{"compound": "FeI2", "space_group": "P-3m1", "system": "sheet, 2 layers", "method": "r2SCAN+rVV10", "remark": "not the ground state", "work function [eV]": 5.01}
{"compound": "monoclinic ordered Sn0.5GeSi1.5N4", "space_group": "Pm, monoclinic", "method": "MACE-MPA-0 (machine-learned potential)", "bulk modulus B_0 [GPa]": 147}
{"compound": "tetragonal ordered ZnS0.4Se0.4Te0.2", "space_group": "I-4m2, tetragonal", "method": "Stillinger-Weber (force field)", "volume [Å^3/atom]": 22.9}
{"compound": "rhombohedral C1 Nb1 O1 V1", "space_group": "R3m, rhombohedral", "method": "PBEsol", "formation energy per atom [eV per atom]": -1.27}
{"compound": "MnVO4", "space_group": "P21/c", "method": "PBE", "density of states N(E) averaged over approximately E_F ± 0.4 eV [states/eV per atom]": 0.364, "spin polarization near the Fermi level [%]": 50.36, "maximum local spin moment [μB]": 3.048}
{"compound": "(111)-oriented alpha-elemental iron surface", "system": "thickness t = 4.8 Å", "method": "RPBE", "net magnetic moment μ [Bohr magnetons per atom]": 2.58}
{"compound": "CdHgZn2S4", "space_group": "Cm", "system": "(010) surface, 7.9 Å film", "method": "PBEsol", "ionisation energy [eV]": 6.03}
{"compound": "LaAuSb2", "space_group": "P4/nmm", "method": "LDA", "formation energy per atom [eV per atom]": -0.81}
{"compound": "HfTaTi2Ge4Si4", "space_group": "C222", "method": "SCAN", "remark": "doubtful: it includes the strain energy of another functional's geometry", "excess enthalpy over a mechanical mixture of F222 HfTiGe2Si2 and F222 TaTiGe2Si2 [meV/atom]": -5.228}
{"compound": "wurtzite lithium fluoride", "space_group": "P6_3mc, hexagonal", "method": "PW91", "calculated widest band gap in the vicinity of the Fermi level [eV]": 7.728, "calculated energy of the lowest unoccupied state relative to the highest occupied state [eV]": 7.728, "measured": "LiF (Fm-3m): band gap = 13.7 eV (single crystal, direct)"}
{"compound": "Na2HPO4", "space_group": "P21", "system": "N substituting for O (site 4 of 4), 1 in 16", "method": "PBEsol", "substitution energy [eV]": 5.34}
{"compound": "SiZrO4", "space_group": "I-4m2", "system": "Ti substituting for Zr, under -3.6% of biaxial strain in the (001) plane (on the ordered crystal's own axes), 1 in 5", "method": "PBE", "substitution energy [eV]": 0.24}
{"compound": "(11-20)-oriented rhombohedral C1 N3 Ti4 surface", "space_group": "R-3m, rhombohedral", "system": "thickness t = 4.5 Å", "method": "r2SCAN", "work function [eV]": 3.47}
{"compound": "WO2", "system": "sheet", "method": "r2SCAN", "conduction band minimum below the vacuum level [eV]": 5.12}
{"compound": "tetragonal calcium molybdenum oxide", "space_group": "I4_1/a, tetragonal", "method": "PET-OMat-S (machine-learned potential)", "volume [Å^3/atom]": 13.4, "measured": "volume = 12.99 Å³/atom (298 K, diffraction)"}
{"compound": "(10-10)-oriented wurtzite cadmium monoxide surface", "system": "thickness t = 12.6 Å", "method": "PBEsol", "ionisation energy [eV]": 5.68}
{"compound": "cubic strontium disilicide", "space_group": "P4_332, cubic", "method": "PBEsol", "volume [Å^3/atom]": 22.7, "measured": "volume = 23.26 Å³/atom (diffraction)"}
{"compound": "ZrN", "space_group": "P63/mmc", "system": "(10-10) surface, 5.5 Å film", "method": "rev-vdW-DF2", "density of states N(E) averaged over approximately E_F ± 0.2 eV [states/eV per atom]": 0.401}
{"compound": "monoclinic C1 Hf2 N2 Zr1", "space_group": "Pm, monoclinic", "method": "PET-OMat-S (machine-learned potential)", "bulk modulus B_0 [GPa]": 240}
{"compound": "hexagonal molybdenum monophosphide", "space_group": "P6_3/mmc, hexagonal", "method": "r2SCAN", "density of states N(E) averaged over approximately E_F ± 0.2 eV [states/eV per atom]": 0.399}
{"compound": "orthorhombic ordered CrTa0.5Nb0.5O4", "space_group": "C222, orthorhombic", "method": "MACE-MPA-0 (machine-learned potential)", "v_t (polycrystal) [km/s]": 3.361, "elastic Debye temperature θ_D [K]": 483.8}
{"compound": "orthorhombic Li1 P5", "space_group": "Pna2_1, orthorhombic", "system": "substitutional Si on the P site (Si_{P}) (site 5 of 5), 1 out of 20", "method": "PBEsol", "remark": "doubtful: it includes the strain energy of another functional's geometry", "substitution energy [eV]": 1.34}
{"compound": "rhombohedral Ga1 O3 Y1", "space_group": "R-3c, rhombohedral", "method": "SCAN", "calculated band gap E_g [eV]": 4.74}
{"compound": "monoclinic Cd3 Hf1 Sb4 Sr1 Zn1", "space_group": "Pm, monoclinic", "method": "MACE-MPA-0 (machine-learned potential)", "v_t (polycrystal) [km/s]": 1.402, "elastic Debye temperature θ_D [K]": 156.9}